Computed values

[HSE06 hybrid DFT] In3GaAs2P2 (Amm2): theoretical band gap = 0.93 eV
[HSE06 hybrid DFT] SnGeSeTe (R3m), (11-20) surface, 6.3 Å film: theoretical band gap = 0.91 eV
[revPBE+D3(BJ)] Ga₂SeTe (R3m, No. 160), two-dimensional crystal, 2L: theoretical band gap = 1.03 eV; vs experiment: GaTe0.5Se0.5 (alloy, monoclinic, C2/m): band gap 1.8 eV (nanostructure, photoluminescence)
[optB88-vdW] α-quartz GeO₂, (0001) face, 7.6 Å thick: theoretical band gap = 2.61 eV; vs experiment: bulk GeO2 (hexagonal, quartz type, P3121): band gap 6.6 eV
[DFT-LDA] Ge₂SSe (P2₁/m, No. 11): theoretical band gap = 0.84 eV; vs experiment: Ge2SSe (alloy, Pnma): band gap 1.28 eV (optical absorption)
[HSE06 hybrid DFT] BP (P6₃/mmc, No. 194), two-dimensional crystal, 3L: theoretical band gap = 0.55 eV; vs experiment: bulk BP (F-43m): band gap 2.1 eV (indirect)
[PW91] Nb₂Zr (Fmmm, No. 69), (010) face, 19.7 Å thick: theoretical band gap = 0.00 eV
[HSE06 hybrid DFT] BiGe₂SbTe₅ (Cm, No. 8), (010) face, 12.3 Å thick (remark: doubtful: the k-mesh, or the interpolation on it, may be too coarse): theoretical band gap = 1.20 eV
[GLLB-SC] TeZn, (110) face, 4.4 Å thick: theoretical band gap = 3.54 eV; vs experiment: bulk TeZn (F-43m): band gap 2.3 eV (bulk)
[r2SCAN meta-GGA] α-O₂Pb, (100) face, 7.6 Å thick: theoretical band gap = 0.72 eV; vs experiment: bulk O2Pb (β, P42/mnm): optical gap 1.7 eV
[HSE06@PBE] M'-O₄TaY (P2/c, No. 13), (010) face, 5.5 Å thick: theoretical band gap = 6.57 eV; vs experiment: bulk O4TaY (P2/c): band gap 5.1 eV (powder, absorption edge and luminescence excitation)
[HSE06 hybrid DFT] Hf₂S₆Ti (C2/m, No. 12), two-dimensional crystal, 2L: theoretical band gap = 1.42 eV
[GW (G0W0 from PBE)] Ge₂SSe₂Sn₂Te (Pm, No. 6): theoretical band gap = 0.71 eV
[r2SCAN meta-GGA] m-O₂Zr: theoretical band gap = 4.13 eV; vs experiment: band gap 5.5 eV
[HSE06@PBE] GeN₄Si₂ (P2₁/m, No. 11), (010) face, 4.4 Å thick: theoretical band gap = 1.84 eV
[DFT (PBE)] CdIn₂Mg₂O₈Si (Cm, No. 8): theoretical band gap = 1.41 eV
[DFT-LDA] CeO₂S₂Zr (R3m, No. 160), two-dimensional crystal, 1 monolayer: theoretical band gap = 0.94 eV
[AM05] rutile SnO2 (P42/mnm): theoretical band gap = 0.31 eV; vs experiment: band gap 3.8 eV (rutile, powder, UV-vis-NIR diffuse reflectance)
[HSE03] F₁₂InScY₂ (I4̄2m, No. 121): theoretical band gap = 7.57 eV
[HSE06+D4] gamma-GaSe (R3m, No. 160): theoretical band gap = 1.54 eV; vs experiment: band gap 2.0 eV
[GW (G0W0 from PBE)] GeMgO₃ (R32, No. 155): theoretical band gap = 4.84 eV; vs experiment: GeMgO3 (Pbca): optical gap 5.68 eV (polycrystal, 295 K, diffuse reflectance)
[r²SCAN+D4] L12 Ag₃Mg (Pm3̄m, No. 221), (111) face, 9.4 Å thick: theoretical band gap = 0.00 eV
[SCAN] Sr3CaSi8 (C222): theoretical band gap = 0.00 eV
[PBE+D3(BJ)] ClHf₂PS₂ (Pm, No. 6), two-dimensional crystal, 1 monolayer: theoretical band gap = 0.24 eV
[GW (G0W0 from PBEsol)] Cl₆CsPtRb (F4̄3m, No. 216): theoretical band gap = 4.20 eV
[HSE06@PBE] LaO₃Y (P3m1, No. 156), (112̄0) face, 7.6 Å thick: theoretical band gap = 4.27 eV
[DFT (PBE)] InLa₃ (Fm3̄m, No. 225): theoretical band gap = 0.00 eV; vs experiment: InLa3 (Pm-3m): band gap 0 eV (a metal, no gap)
[PBE+D3(BJ)] MoS₄Ta (C2/m, No. 12): theoretical band gap = 0.00 eV
[r²SCAN+rVV10] chalcopyrite As₂BeSn: theoretical band gap = 0.96 eV
[PBE+D4] monoclinic Ga₂O₃, (100) face, 6.0 Å thick: theoretical band gap = 2.26 eV; vs experiment: bulk Ga2O3 (β, C2/m): optical gap 4.7 eV (single crystal, (100) face, UV transmission)
[HSE06 hybrid DFT] Al₄InP₃Sb₂ (Cm, No. 8): theoretical band gap = 1.65 eV
[PBE0@PBE] Al₂As₄Ga₂InP (Cm, No. 8): theoretical band gap = 2.09 eV